Within DFT (PBEsol), V3Te2Se2 (C2/m) (spins ferromagnetic) is found to have an electronic density of states near the Fermi level (within about 0.4 eV) of 0.640 states/eV per atom, a spin polarisation near the Fermi level of 7.46 % and a highest spin moment of any atom of 1.430 μB.

Within DFT-LDA, BiAuF6 (Fm-3m, No. 225) is found to have a formation enthalpy of -1.71 eV atom⁻¹.

Within DFT-LDA, PtGa2SrO6 (R-3, No. 148) is found to have a calculated minimum vertical band gap of 2.890 eV.

Within EAM (force field), Mo6Ta2Ti (P-31m, No. 162) is found to have a V/N of 16.3 Å3/atom.

CrLiCs2F6 (P-3m1, No. 164) was studied in PBEsol+DMFT, where its maximum dynamically screened moment of a d shell in the paramagnetic state equals 2.925 μB and its maximum short-time (τ = 0) d-shell moment equals 3.010 μB.

Within r²SCAN+D3(BJ), orpiment (As2S3) (P21/c) (-1.2% uniaxial strain along [001]) is found to have a d_max from S to its first coordination shell of 2.291 angstrom and an average lateral strain of 0.537 %.

Within rev-vdW-DF2, TaSe2 (R-3m) (-0.8% biaxial strain in the (0001) plane) is found to have a V/N of 22.0 Å3/atom. In the lab, unstrained TaSe2 (P63/mmc) shows a volume of 21.67 Å³/atom (diffraction).

Within WC, Co6BSiGe (P-6, No. 174) (ferromagnetic) is found to have an electronic density of states near the Fermi level (within about 0.2 eV) of 1.050 states/eV per atom, a spin polarisation near the Fermi level of -42.71 % and a highest spin moment of any atom of 0.906 μB.

PbGa2BaO6 (R-3, No. 148) was studied in HSE06 hybrid DFT (remark: doubtful), where its harmonic average of the effective mass of holes over crystal directions equals 1.847 m0.

Within DFT (PBEsol), Au2V (P6/mmm, No. 191) (lattice fixed to that of NbAu2) (remark: doubtful: a missing or small moment may come from starting with too little spin, or none) is found to have an electronic density of states near the Fermi level (within about 0.2 eV) of 0.774 states/eV per atom, an average electron speed at the Fermi level of 2.832 10⁵ m/s, a G_Hill of 36.78 GPa, a polycrystalline Young's modulus (Hill) of 101.6 GPa, an elastic tensor component C11 of 221.7 GPa and an elastic tensor component C12 of 167.4 GPa.

Within DFT-LDA, δ′-dititanium nitride (biaxial ε∥ = +1.5%, (110) plane) is found to have an electronic density of states near the Fermi level (within about 0.2 eV) of 0.423 states/eV per atom.

GaNiMg2O6 (R3, No. 146) (+1% (0001) biaxial strain, out-of-plane dimension fixed) was studied in r2SCAN meta-GGA, where its net magnetic moment μ equals 0.10 μ_B/atom.

cobalt(II) metaphosphate (CoP2O6) (P-31m, No. 162) was studied in optPBE-vdW (remark: not the ground state), where its G_Hill equals 103.0 GPa, its polycrystalline Young's modulus (Hill) equals 260.5 GPa, its elastic tensor component C11 equals 462.1 GPa, its elastic tensor component C12 equals 167.9 GPa, its elastic tensor component C13 equals 69.84 GPa and its elastic tensor component C33 equals 242.3 GPa.

Within DFT (PBEsol), Cu5AgNi2 (C2/m, No. 12) is found to have a lattice parameter along the a axis of 16.70 angstrom, a length of lattice vector b of 2.567 angstrom, a lattice parameter c of 4.401 angstrom, a density ρ of 9.586 g/cc, an average distance from each atom to its closest neighbor of 2.486 angstrom and an angle β between the conventional lattice vectors a and c of 94.44 degrees.

Al8Ru2Ni3Rh3 (P4/mmm, No. 123) (ordering with P4/mmm symmetry, 50% of pairs unlike) was studied in r²SCAN+rVV10, where its V/N equals 12.6 Å3/atom.

ZrV2C (Cmcm) (+2.4% biaxial strain in the (010) plane, other dimensions held) was studied in r2SCAN meta-GGA, where its average distance from each atom to its closest neighbor equals 2.318 angstrom, its shortest C nearest-neighbour distance equals 2.230 angstrom and its d_max from C to its first coordination shell equals 2.616 angstrom.

Within r²SCAN+D3(BJ), C32H30O8S2 (P-1, No. 2) (under an applied pressure of 1 GPa) (remark: doubtful: the k-points may have missed a band edge, or a crossing of bands) is found to have an average electron effective mass of 3.96 m0.

Within DFT (PBEsol), SnScO (P4/nmm, No. 129) is found to have a calculated band-gap energy of 0.00 eV.

In3Pd2 (P-3m1, No. 164) (biaxial ε∥ = -2.4%, (0001) plane) was studied in WC+SOC, where its electronic density of states near the Fermi level (within about 0.2 eV) equals 0.280 states/eV per atom.

Within r2SCAN meta-GGA, Zn3CuO4 (P-43m) is found to have a V/N of 11.7 Å3/atom.

Pt3IrGe4 (C2/m) was studied in AM05 (remark: doubtful: it includes the strain energy of another functional's geometry), where its formation enthalpy equals -0.37 eV atom⁻¹.

Ta4C3 (R-3m) (on the lattice of Hf4C3) was studied in DFT (PBEsol), where its electronic density of states near the Fermi level (within about 0.2 eV) equals 0.283 states/eV per atom, its G_Hill equals 122.6 GPa, its polycrystalline Young's modulus (Hill) equals 287.1 GPa, its elastic tensor component C11 equals 353.6 GPa, its elastic tensor component C12 equals 66.95 GPa and its elastic tensor component C13 equals 51.39 GPa.

Within DFT-LDA, GaAl2P3 (P3m1) is found to have a V/N of 20.1 Å3/atom.

Within CHGNet 0.3.0 (machine-learned potential), WCrN2 (Cm, No. 8) (biaxial ε∥ = -0.75%, (001) plane) is found to have an E_strained − E_unstrained of 0.644 meV per atom and a mean biaxial stress (tension positive) of -1.340 GPa.

MoTi5 (Amm2, No. 38) was studied in vdW-DF-C09, where its calculated band-gap energy equals 0.00 eV.

C6H2B2F2Se4 (P-1, No. 2) was studied in PET-MAD-S 1.6+D3(BJ) (machine-learned potential), where its formation enthalpy equals -0.42 eV atom⁻¹.

NiYKCl6 (P312, No. 149) was studied in PET-OMat-S (machine-learned potential), where its G_Hill equals 7.80 GPa, its polycrystalline Young's modulus (Hill) equals 20.33 GPa, its elastic tensor component C11 equals 39.19 GPa, its elastic tensor component C12 equals 16.87 GPa, its elastic tensor component C13 equals 11.05 GPa and its elastic tensor component C33 equals 16.60 GPa.

RnF3 (P21/c, No. 14) was studied in rVV10, where its G_Hill equals 8.59 GPa, its polycrystalline Young's modulus (Hill) equals 22.33 GPa and its isotropic Poisson ratio (VRH) equals 0.299.

Rh3GaC (Pm-3m) was studied in MACE-MPA-0 (machine-learned potential), where its formation enthalpy equals -0.10 eV atom⁻¹.

Within HSE12, Cd3SSe2 (P3m1) is found to have a calculated band-gap energy of 1.85 eV.

In4AuPdLa12 (P-62m, No. 189) (biaxial ε∥ = -1.5%, (0001) plane) was studied in HSE06 hybrid DFT, where its electronic density of states near the Fermi level (within about 0.4 eV) equals 0.989 states/eV per atom and its mean biaxial stress (tension positive) equals -0.877 GPa.

Within SCAN+rVV10, Ni3Fe5 (I4/mmm, No. 139) is found to have an electronic density of states near the Fermi level (within about 0.2 eV) of 0.984 states/eV per atom, a spin polarisation near the Fermi level of -71.91 % and a highest spin moment of any atom of 3.015 μB.